Calculated properties

| formula | space group | case | method | remark | result | lab value |
|---|---|---|---|---|---|---|
| orthorhombic Ca4Bi6O13 | Amm2, no. 38 | at 10 GPa | HSE06 | - | calculated band gap 2.78 eV | Ca4Bi6O13 (Amm2) at ambient pressure: band gap = 2.82 eV (powder, diffuse reflectance) |
| MnIn4 | Im-3m | - | PBEsol+DMFT | - | largest lasting moment of a d shell in the paramagnet 2.001 μB; largest instantaneous moment of a d shell 2.707 μB | - |
| tetragonal BaAu2O4 | I4_1/a, no. 88 | - | HSE06 | - | volume 15.3 Å³/atom | volume = 15.14 Å³/atom (diffraction) |
| rhombohedral ordered Mg0.5Hg0.5O | R-3m, no. 166 | at 16 GPa | HSE06 | - | calculated band gap 2.81 eV | - |
| trigonal Y3Sb2Te | P-3m1, no. 164 | - | r²SCAN | - | density of states within about 0.2 eV of the Fermi level 0.294 states/eV per atom; shear modulus (Hill average) 39.03 GPa; Young's modulus (Hill average) 97.04 GPa; elastic constant C11 112.9 GPa; elastic constant C12 32.58 GPa; elastic constant C13 44.70 GPa | - |
| cubic Ti3InO | Pm-3m, no. 221 | - | HSE06 | - | calculated band gap 0.00 eV | - |
| monoclinic Zn3Hg3Se2S4 | Cm, no. 8 | - | HISS | - | electron effective mass 0.14 m_e | - |
| tetragonal Pb5Au2O8 | I4/mmm, no. 139 | - | HSE12s | - | calculated smallest direct gap 0.729 eV | - |
| tetragonal ZrHf2W | P4/mmm, no. 123 | - | PET-OMat-S (machine-learned potential) | - | lowest optical phonon at the zone centre (negative if imaginary) 78.19 cm⁻¹ | - |
| fluorite-type PtIn2 | - | - | r²SCAN | - | lattice constant a 6.402 Å; density 10.75 g/cm³; mean distance to the nearest neighbour 2.772 Å; mean distance from In to its 4 nearest neighbours 2.772 Å | a = 6.366 Å (cubic), density = 10.94 g/cm³ (damiaoite, given as specific gravity) |
| Ag4Zn2Si2Se3S5 | P1 | - | PBEsol | - | bulk modulus 66 GPa | - |
| tetragonal BaPdTe | I4_1md, no. 109 | - | LDA | doubtful: it includes the strain energy of another functional's geometry | formation energy -1.16 eV/atom | - |